Calculations on ordered Ta₀.₂₅Nb₀.₇₅P in Pmm2 ((010) biaxial strain, ε = -1.2%) with r2SCAN yield an atomic volume of 15.6 Å3/atom.
Calculations on Sr2GaTaO6 in I4/m (-0.5% biaxial strain in the (001) plane) with PET-OMat-S+D3(BJ) (machine-learned potential) yield a strain energy per atom of 0.489 meV atom⁻¹ and an average in-plane stress (tensile positive) of -1.281 GPa.
With GFN1-xTB (tight binding), we obtain for willemite-II Si3N4 in I-43d (+3% biaxial strain in the (001) plane, other dimensions held) (remark: doubtful) a reciprocal of the direction-averaged inverse hole effective mass of 2.557 m_e.
With PBEsol, we obtain for a sheet of ReMoS₄ (strained +3% along both in-plane axes) a mean nearest-neighbor separation of 2.379 Å, a vertical height h between the lowest and highest atoms of 3.150 Å, a d_min(S–first shell) of 2.364 Å and a d_max from S to its first coordination shell of 2.455 Å.
Calculations on MnLiSeTe in Cm with PBE yield a magnetic moment of 0.00 μB per atom.
With LDA, we obtain for BiAu₂Pd in P3m1 (at p = 8 GPa) a calculated band-gap energy of 0.00 eV.
With PW91, we obtain for Cd₃PSb in P3m1 (at p = 2 GPa) a DOS near EF (about ±0.2 eV) of 0.270 states/eV per atom.
Calculations on Ti₃NbGe₄Si₄ in C2 with r2SCAN yield an E_f of -0.44 eV atom⁻¹.
Calculations on ZnMnAsF in P3m1 (at p = 6 GPa) with LDA yield a DOS near EF (about ±0.2 eV) of 0.331 states/eV per atom, a mean Fermi velocity ⟨vF⟩ of 4.109 10⁵ m/s, a spin polarisation of the electronic states near the Fermi level of -27.97 % and a max. atomic spin moment ms of 4.410 Bohr magnetons.
With PET-OMat-S (machine-learned potential), we obtain for Fe₃Si in Fm-3m an atomic volume of 10.9 Å3/atom. As measured, it has a volume of 11.34 Å³/atom (diffraction).
Calculations on a sheet of ordered HfPtSe₁.₅S₂.₅ with PBE yield a me* of 0.69 m_e.
With PBE, we obtain for WPt in Pmma a DOS near EF (about ±0.2 eV) of 0.671 states/eV per atom and a mean Fermi velocity ⟨vF⟩ of 3.880 10⁵ m/s.
Calculations on VTaTi₂C₄ in C2/m with LAK (remark: doubtful: it includes the strain energy of another functional's geometry) yield an E_f of -0.77 eV atom⁻¹.
With AM05, we obtain for SnBi₂CaO₆ in R-3 (+1.5% biaxial strain parallel to (0001), zero out-of-plane strain) a strain energy per atom of 4.012 meV atom⁻¹ and an average in-plane stress (tensile positive) of 3.036 GPa.
With r2SCAN, we obtain for Sn2GeSi7 in Imm2 a d_max from Si to its first coordination shell of 2.557 Å.
With PBE+D3, we obtain for AlGa₆N₃As₄ in R3m an atomic volume of 18.0 Å3/atom.
With PBEsol, we obtain for MnBeSeS in Pmm2 (remark: not the ground state) an E_f of -0.55 eV atom⁻¹.
Calculations on Hf₃SrBa₂O₉ in P4/mmm with MACE-MPA-0 (machine-learned potential) yield a C44 of 87.39 GPa, a Hill-averaged Poisson ratio of 0.248, a speed of sound (longitudinal, polycrystalline) of 6.073 km s⁻¹, a polycrystalline transverse sound velocity of 3.513 km s⁻¹ and a θD^el of 474.6 K.
With PBEsol, we obtain for a sheet of MoS₂ a mean nearest-neighbor separation of 2.393 Å, a vertical height h between the lowest and highest atoms of 3.119 Å, a lattice parameter along the a axis of 3.144 Å and an average S-site bond length (3 nearest neighbors) of 2.393 Å.
Calculations on Na₂O in Pn-3m (constrained to the Ag₂O lattice) with PBE yield a min. optical phonon freq. at Γ (imag. as negative) of -125.9 cm⁻¹.
Calculations on Cd₃SeTe₂ in P3m1 (uniaxial strain ∥ [0001]: -3.6%) with bond-order (force field) yield a strain energy per atom of 6.248 meV atom⁻¹ and a stress along the uniaxial loading direction (positive for tension) of -1.653 GPa.
With SevenNet-0 (machine-learned potential), we obtain for Ir2PtNiSi4 in Pm (+2.4% biaxial strain in the (100) plane) a strain energy per atom of 10.93 meV atom⁻¹ and an average in-plane stress (tensile positive) of 5.040 GPa.
Calculations on CsCdBr3 in P63/mmc with PBEsol yield a me* of 0.30 m_e.
With mBJ, we obtain for CdPbSSe in P3m1 a reciprocal of the direction-averaged inverse hole effective mass of 0.791 m_e.